Computed values

DFT (PBEsol) gives CuAgCo2 (No. 166) an enthalpy of formation of 0.35 eV per atom.
DFT (r2SCAN) gives a neutral B antisite on the Sb site (B_Sb) in B4PAs2Sb (No. 160) (simulation box of 32 atoms) a theoretical largest gap near EF of 0.400 eV and a theoretical energy gap between occupied and unoccupied states of 0.000 eV.
DFT (r2SCAN) gives the Ni5Si(010) surface (No. 65) (10.2-Å-thick slab) (remark: doubtful) a spin polarisation in the vicinity of the Fermi level of -48.00 %.
DD-RSH-CAM predicts that a C atom occupying a Zn lattice site (C_Zn) in spinel Ga2ZnO4 (No. 227) (1/4 substitution) (remark: doubtful) has a theoretical largest gap near EF of 2.858 eV.
DFT (r2SCAN) predicts that In2Ta3Se6 (No. 5) has a D(E) averaged from about 0.4 eV below to about 0.4 eV above EF of 0.298 states/eV per atom.
WC predicts that In substituting for Pb in CaPbF6 (Fm-3m) (1 in 4) has a net spin magnetization integrated over the cell of 1 Bohr magnetons and a largest atomic spin magnetic moment of 0.143 Bohr magnetons.
MACE-MPA-0 (machine-learned potential) predicts that the Tl2PdCl6(110) surface (No. 225) (13.7-Å-thick slab) has a surface formation energy of 0.07 J m⁻².
HSEsol+SOC predicts that the CuAuSr2(010) surface (No. 11) (8.9-Å-thick slab) has a work function φ of 2.79 eV.
hybrid DFT (HSE06) gives a Ge atom occupying an In lattice site (Ge_In) in a sheet of InSbO3 (1/6 substitution) (remark: doubtful: it includes the strain energy of another functional's geometry) a substitution energy E_sub of 2.20 eV.
DFT (r2SCAN) gives HgCd5Se6 (No. 157) a Debye characteristic temperature from elastic data of 171.6 K.
DFT (r2SCAN) gives an Y atom occupying a Mg lattice site (Y_Mg) (6-fold site) in Nb6Mg3O11 (No. 164) (1/6 substitution) a substitution energy E_sub of -0.22 eV.
DFT (PBEsol) predicts that MgCs2I4 (No. 139) has a theoretical minimum direct band gap of 2.934 eV.
DFT (r2SCAN) gives In (P4132) an atomic volume of 27.1 A^3/atom. Measurements on In (I4/mmm) find a volume of 26.02 Å³/atom (diffraction).
M11 gives a neutral vacancy on the Al sublattice (V_Al) (site 2 of 2) in Al2Ga4N3P3 (No. 3) (simulation box of 24 atoms) a theoretical largest gap near EF of 1.371 eV and a theoretical energy gap between occupied and unoccupied states of 0.000 eV.
DFT (r2SCAN) gives ZnIr2Y3Mg3 (No. 157) a cell parameter a of 7.402 Å and a c-axis lattice parameter of 3.981 Å.
DFT (r2SCAN) gives Ga2Mg5Ca (No. 71) a D(E) averaged from about 0.2 eV below to about 0.2 eV above EF of 0.342 states/eV per atom.
SevenNet-l3i5 (machine-learned potential) gives the (010) surface of SrLaAuSTe2 (Cmcm) (14.4 Å film) a surface formation energy of 0.37 J m⁻².
DFT (r2SCAN) gives HgMnC4N4Se4 (No. 1) a theoretical largest gap near EF of 2.285 eV and a theoretical energy gap between occupied and unoccupied states of 2.285 eV.
PET-MAD-S 1.6+D3(BJ) (machine-learned potential) predicts that ordered ZnTe0.75Se0.25 (No. 166) has a bulk modulus K of 28 GPa.
DFT (r2SCAN) predicts that the (100) surface of CaRuAsF (P4/nmm) (4.0 Å film) has a surface formation energy of 1.23 J m⁻².
DFT (PBEsol) gives the Ni4Pt5(110) surface (No. 139) (5.7-Å-thick slab) a magnetic moment of 0.49 μB/atom.
r²SCAN+D3(BJ) predicts that Ru5Rh (R32) has a D(E) averaged from about 0.2 eV below to about 0.2 eV above EF of 0.868 states/eV per atom.
hybrid DFT (HSE06) gives a neutral Nb interstitial (Nb_i) in Nb2AlScO8 (No. 8) (simulation box of 36 atoms) (remark: doubtful: the cell isn't fully relaxed) a theoretical largest gap near EF of 3.154 eV, a theoretical energy gap between occupied and unoccupied states of 1.328 eV, a net spin magnetization integrated over the cell of 3 Bohr magnetons and a largest atomic spin magnetic moment of 0.681 Bohr magnetons.
HISS predicts that Cu11LiPt4 (No. 47) (middle impurity pair) (remark: doubtful: it includes the strain energy of another functional's geometry) has an E(pair) − E(isolated defects) of 0.059 eV.